Calculated properties

- CuBiF4 [Cmmm, orthorhombic], at 12 GPa: SevenNet-0 (machine-learned potential) cell volume per atom 14 Å^3/atom
- ScAuGe [P63mc], at 5 GPa: PET-MAD-S 1.6 (machine-learned potential) cell volume per atom 18 Å^3/atom [measured: ScAuGe (P63mc) at ambient pressure: volume 18.34 Å³/atom (diffraction)]